Crystal; Symmetry; System; Functional; Remark; Result; experimental value
IrNi2RuSi4; Pm, No. 6; -; SevenNet-0 (machine-learned potential); -; minimum optical phonon frequency ω_min at the Γ point (imaginary modes negative) 99.81 cm⁻¹; -
SnTeZr; P4/nmm, No. 129; -; MACE-MPA-0 (machine-learned potential); -; minimum optical phonon frequency ω_min at the Γ point (imaginary modes negative) 78.08 cm⁻¹; -
LaAs2FeO6; R3; on the lattice of LaSb2FeO6; PBE; -; net spin moment 0.5 μB per atom; -
AlIn3N4; Cm, No. 8; -; PBEsol; -; calculated E_gap 0.4 eV; -
Ga6InAlN8; P-42m; -; PBEsol; -; "lattice constant a 4.544 Å; cell length c 9.071 Å; density 5.958 g/cc; mean nearest-neighbour (NN) spacing 1.944 Å; shortest N nearest-neighbour distance 1.895 Å; longest N bond length in the first coordination shell 2.116 Å"; -
AlF5Fe; Immm, No. 71; +1.5% [010] uniaxial strain; PBEsol; -; "lattice constant a 3.575 Å; b 6.293 Å; cell length c 7.481 Å; density 3.509 g/cc; mean nearest-neighbour (NN) spacing 1.831 Å; shortest Fe nearest-neighbour distance 1.931 Å"; AlF5Fe (Immm): a = 3.557, b = 6.203, c = 7.429 Å (diffraction, on the paper's own axes)
Ge2Sc2Te5; P-3m1, No. 164; (0001) plane strained biaxially by +0.8%; rev-vdW-DF2; -; perpendicular strain ε⊥ along the (0001) normal -0.580 %; -
S6SnY2Zn; P-6m2, No. 187; -; r²SCAN+rVV10; doubtful; density of states within about 0.2 eV of the Fermi energy 0.157 states/eV per atom; -
B8CrFe; P2/m, No. 10; -; PBEsol; -; heat of formation -0.3 eV/atom; -
Mo2NbW2; Cm, No. 8; (001) plane strained biaxially by +1.2%; r²SCAN; -; volume 16 Å^3/atom; -
GeMoSiZr; Pmmm, No. 47; at p = 6 GPa; rSCAN; -; "density of states within about 0.2 eV of the Fermi energy 0.506 states/eV per atom; ⟨vF⟩ 5.873 10⁵ m/s"; -
SrMn9P5; P63/mmc; -; PBE; -; "lattice constant a 6.813 Å; cell length c 10.00 Å"; -
tetragonal BaO3Ti; -; -; PBEsol; without LO-TO splitting; highest optical phonon frequency at Γ 523 cm⁻¹; highest zone-centre phonon 520 cm⁻¹ (tetragonal perovskite, powder, 300 K, Raman spectroscopy)
AgCsF3; I4/mcm, No. 140; (100) plane strained biaxially by -3.6%; r²SCAN; -; calculated E_gap 0.0 eV; -
GeO8SiSn2; P2/m, No. 10; (001) plane strained biaxially by -3%; PBEsol; without LO-TO splitting; highest optical phonon frequency at Γ 847 cm⁻¹; -
NbS4Ti; P-6m2, No. 187; -; PBE+D3(BJ); -; heat of formation -1.2 eV/atom; -
CsMn2P2; I4/mmm; spins ferromagnetic; r²SCAN; -; net spin moment 0.8 μB per atom; -
AlGaN2; R3m, No. 160; strained +2.25% in shear between [11-20] and [1-100]; PBE0@PBE; -; calculated minimum direct energy gap 4.590 eV; -
Bi2Se2Te; -; sheet; RPBE+D3; -; ionisation energy 5.9 eV; -
HfS4Zr; -; free-standing 2D crystal, constrained to the HfTiS4 lattice; PBE; -; "mean nearest-neighbour (NN) spacing 2.532 Å; thickness between the outermost atoms 3.011 Å; average distance from the Zr site to its 6 nearest neighbors 2.546 Å"; -
LiBiCl4; C2/m; -; PBE+D3(BJ); -; average distance from the Li site to its 6 nearest neighbors 2.615 Å; -
CaCdLi4Si2; R-3m, No. 166; -; PBE+rVV10L; -; heat of formation -0.2 eV/atom; -
B4 OZn; -; +1.6% [1-100] uniaxial strain; MACE-MPA-0 (machine-learned potential); -; minimum optical phonon frequency ω_min at the Γ point (imaginary modes negative) 92.56 cm⁻¹; -
Al2NiRu; Fm-3m, No. 225; -; PBE; -; "density 6.922 g/cc; mean nearest-neighbour (NN) spacing 2.554 Å; lattice constant a 5.897 Å; average distance from the Ni site to its 8 nearest neighbors 2.554 Å"; -
Al4S2SeTe; P3m1, No. 156; P3m1-ordered, unlike-pair fraction 0%; r²SCAN+D3(BJ); doubtful: it includes the strain energy of another functional's geometry; E_rel (reference: P3m1 ordering, 25% unlike pairs) 0.187 meV/atom; -
A15 V3Pt; Pm-3n; +3% uniaxial strain along [001]; PET-OMat-S (machine-learned potential); -; volume 14 Å^3/atom; unstrained V3Pt (Pm-3n): volume 13.89 Å³/atom (diffraction)
Sr2YInTe5; Cmc21; -; PET-OMAD-S (machine-learned potential); -; "Hill-averaged shear modulus GH 17.78 GPa; Hill Young's modulus EH 45.30 GPa; isotropic Poisson ratio (VRH) 0.274; polycrystalline longitudinal sound velocity 3.160 km/s; transverse wave speed cT in a polycrystalline solid 1.763 km/s; Debye temperature derived from elastic moduli 182.6 K"; -
wurtzite GaP; P63mc, No. 186; (10-10) plane strained biaxially by -2%; PBEsol; -; "cell length c 6.189 Å; density 4.289 g/cc; mean nearest-neighbour (NN) spacing 2.327 Å; shortest Ga nearest-neighbour distance 2.327 Å; longest Ga bond length in the first coordination shell 2.343 Å; perpendicular strain ε⊥ along the (10-10) normal 1.172 %"; "GaP (P63mc): a = 3.839, c = 6.34 Å (nanostructure, powder X-ray diffraction); unstrained GaP (zinc blende, F-43m): density 4.1 g/cm³ (direct measurement)"
LuO3Sc; P21/m, No. 11; -; LDA; -; me* 1.14 m₀; -
LiNa2O4Sb; P-6m2, No. 187; (0001) plane strained biaxially by -1%; PBEsol; without LO-TO splitting; highest optical phonon frequency at Γ 797 cm⁻¹; -
Al2GaInO6; Cm, No. 8; -; MACE-MPA-0 (machine-learned potential); -; volume 11 Å^3/atom; -
HfO6Pb2Sn; P4/mmm, No. 123; at p = 5 GPa; PBEsol; -; calculated E_gap 2.4 eV; -